HSE run on monoclinic Sn₄Se₃S (Pm, monoclinic) finished: net magnetization = 0.00 μB per atom
r²SCAN+rVV10 run on 1T-NbSe₂ finished: shear modulus μ = 30 GPa, E-modulus = 73 GPa
r²SCAN+rVV10 run on triclinic Ag₁₆In₁₅OsTe₂₄Se₈ (P1, triclinic) (remark: the magnetic order is undecided) finished: maximum local magnetic moment = 0.40 Bohr magnetons, magnetic polarization J = 0.01 T, E(lowest non-FM order) − E(FM) = -1 meV per magnetic atom
r²SCAN run on monoclinic In₂TeSe₂ (Cc, monoclinic) finished: volume per atom = 32.2 Å3/atom
r²SCAN+rVV10 run on PbCN2 (Pnma) finished: shear modulus μ = 15 GPa, E-modulus = 40 GPa
r²SCAN run on rhombohedral Ta₃N (R3̄m, rhombohedral) finished: volume per atom = 14.8 Å3/atom
HSE run on tetragonal Ga₂SiS (I4̄2d, tetragonal) finished: formation energy per atom = -0.32 eV atom⁻¹
r²SCAN run on Sr3Ir2O7 (P2/c) finished: elongation of the equilibrium crystal shape = 1.02, surface area fraction of the dominant form on the equilibrium crystal shape = 43 %, area-averaged γ of the equilibrium crystal shape (ECS) = 0.92 J m⁻²
r²SCAN+rVV10 run on LiMgN (Pnma) finished: net magnetization = 0.00 μB per atom
r²SCAN run on baddeleyite-type NbON (P21/c) finished: shear modulus μ = 124 GPa, E-modulus = 321 GPa
r²SCAN run on orthorhombic Ti₂TaC₃ (Pnma, orthorhombic), dilute Al impurity finished: Al solution enthalpy = 0.79 eV, solution enthalpy ΔH_sol of Al at the solid solubility limit = 1.18 eV, change in crystal volume on incorporating a single aluminum impurity = -0.9 Å^3
HSE run on HgSiN2 (Pna21) finished: formation energy per atom = -0.24 eV atom⁻¹
r²SCAN run on hexagonal WAl₅ (P6₃22, hexagonal), (213̄0) facet finished: surface energy = 1.71 J m⁻²
rev-vdW-DF2 run on ZnSbI (Cmcm) finished: net magnetization = 0.00 μB per atom
HSE run on monoclinic CaAlTaO₅ (C2/c, monoclinic) finished: theoretical band gap = 5.61 eV
HSEsol run on triclinic Hg₃Cd₈ZnS₁₂ (P1, triclinic) finished: formation energy per atom = -0.65 eV atom⁻¹
HSE run on orthorhombic Mg₂CdTeSe₂ (Cmc2₁, orthorhombic) finished: theoretical band gap = 2.78 eV
r²SCAN run on CsCl-type ScRu, (110) facet finished: ΔE_F* (r2SCAN) = -2.463 eV
r²SCAN+U run on triclinic FeZrF₆ (P1̄, triclinic), neutral vacancy on the Fe sublattice finished: vacancy-induced change in total magnetic moment = 4.9 Bohr magnetons
HSE run on BiScO3 (C2/c) finished: theoretical minimum direct band gap = 4.03 eV, theoretical Eg (with SOC) = 3.59 eV
r²SCAN+U run on monoclinic Sr₁₆Ni₁₅MnO₄₈ (Cm, monoclinic) (remark: the magnetic order is undecided) finished: maximum local magnetic moment = 2.55 Bohr magnetons, magnetic polarization J = 0.04 T, E(lowest non-FM order) − E(FM) = 0.0 meV per magnetic atom
r²SCAN run on orthorhombic Mg₅ZrPd₆ (Immm, orthorhombic) finished: theoretical band gap = 0.00 eV
the study of adsorption in HSE06+D4 (starting from r²SCAN's structures) run on Ba2HfO4 (I4/mmm), (001) surface finished: E_ads(F) from HSE06+D4 = 0.811 eV
HSE run on triclinic MoGa₁₅Ge₄Sb₈Te₄ (P1, triclinic) finished: theoretical band gap = 0.52 eV
r²SCAN run on orthorhombic LiSr₃Pd (Pnma, orthorhombic) finished: formation energy per atom = -0.23 eV atom⁻¹
r²SCAN run on orthorhombic Ti₂BN (Cmcm, orthorhombic), (111) facet finished: workfunction = 3.60 eV
HSE run on monoclinic LaCuTeS (P2₁/c, monoclinic) finished: theoretical minimum direct band gap = 1.06 eV, theoretical Eg (with SOC) = 0.86 eV
r²SCAN+rVV10 run on rhombohedral CdInSbTe (R3m, rhombohedral) finished: shear modulus μ = 18 GPa, E-modulus = 47 GPa
r²SCAN run on tetragonal PdAu (I4₁/amd, tetragonal) finished: net magnetization = 0.00 μB per atom
r²SCAN run on triclinic Gd₈Ga₇AlO₂₄ (P1̄, triclinic) finished: density ρ = 8.05 g cm⁻³, energy relative to the most stable decomposition products = 24 meV per atom, cohesive energy Ec = 6.11 eV atom⁻¹
r²SCAN+rVV10 run on 1T-TaTe₂ (P3̄m1, trigonal) finished: volume per atom = 27.5 Å3/atom; vs lab value: TaTe2 (C2/m): volume 26.32 Å³/atom (diffraction)
r²SCAN run on rhombohedral CaGeN₂ (R3̄m, rhombohedral) finished: density ρ = 5.21 g cm⁻³, energy relative to the most stable decomposition products = 317 meV per atom, cohesive energy Ec = 4.38 eV atom⁻¹